DFT results

CdHgTe2 (P3m1), at 1.5 GPa
functional: WC
calculated band gap: 0.00 eV

magnesium oxide (MgO) (Fm3̄m, cubic)
functional: PBE0@PBE
calculated band gap: 6.92 eV
experiment: band gap 8.0 eV (rock-salt, approximate value)

Na₃OCl (Pm3̄m, cubic), on the lattice of Na3OBr
functional: DFT-r2SCAN
remark: doubtful
direction-averaged hole mass m_h (harmonic mean): 2.025 m₀

SnGeSe₂ (Pmn2₁, orthorhombic)
functional: GW (G₀W₀@PBE)
calculated band gap: 0.70 eV

CuGeO₂, sheet
functional: revPBE
remark: doubtful
electronic DOS in a window of about ±0.2 eV centered on the Fermi energy: 0.234 states/eV per atom

Mn-Zn compound MnZn₄ (Im3̄m, cubic), +2% uniaxial strain along [001]
functional: LDA (VWN)
remark: not the ground state
net magnetic moment μ: 0.00 μB per atom

WC-type NbN, at 10 GPa
functional: DFT (LDA)
volume: 10.2 Å3/atom
experiment: NbN (P-6m2) at ambient pressure: volume 10.44 Å³/atom (diffraction)

2H-MoTe₂ (P6₃/mmc, hexagonal), +1.2% uniaxial strain along [1-100]
functional: DFT (LDA)
remark: doubtful
electron effective mass m*: 0.45 m₀

Rh (P6₃/mmc, hexagonal)
functional: AM05
remark: doubtful
average band velocity magnitude at E_F: 4.208 10⁵ m/s

zinc-blende TaN
functional: r²SCAN+rVV10
electronic DOS in a window of about ±0.2 eV centered on the Fermi energy: 0.582 states/eV per atom
average band velocity magnitude at E_F: 4.187 10⁵ m/s

TaHfCSi (R3m, rhombohedral)
functional: PET-MAD-S 1.6 (machine-learned potential)
ΔE_f: -0.68 eV atom⁻¹

CuBiSeO (P4/nmm, tetragonal), at 4 GPa
functional: DFT-PBE
a-axis length: 3.913 Å
c-axis length: 8.863 Å
ρ: 8.992 g cm⁻³
average nearest-neighbour interatomic distance: 2.416 Å
d_min(Cu–first shell): 2.499 Å
longest Cu–neighbour distance in the first coordination sphere: 2.767 Å
experiment: CuBiSeO (P4/nmm) at ambient pressure: density 8.9 g/cm³ (298 K, theoretical density from cell); CuBiSeO (ZrCuSiAs-type tetragonal, P4/nmm) at ambient pressure: a = 3.926, c = 8.918 Å (ceramic, 300 K, XRD Rietveld refinement)

Sn2GeSi (C222)
functional: PET-MAD-S 1.6 (machine-learned potential)
ΔE_f: 0.38 eV atom⁻¹

Sn₃GeO₈ (I4̄2m, tetragonal), +2.4% biaxial strain in the (001) plane
functional: HSE03
calculated band gap: 1.95 eV

PbAg₂SiS₄ (C2/m, monoclinic)
functional: DFT-PBE
remark: doubtful: the gap is so narrow that the bands may be inverted
electron effective mass m*: 0.49 m₀

cesium cadmium antimonide (CsCdSb) (P4/nmm, tetragonal)
functional: PET-OMAD-S (machine-learned potential)
volume: 35.3 Å3/atom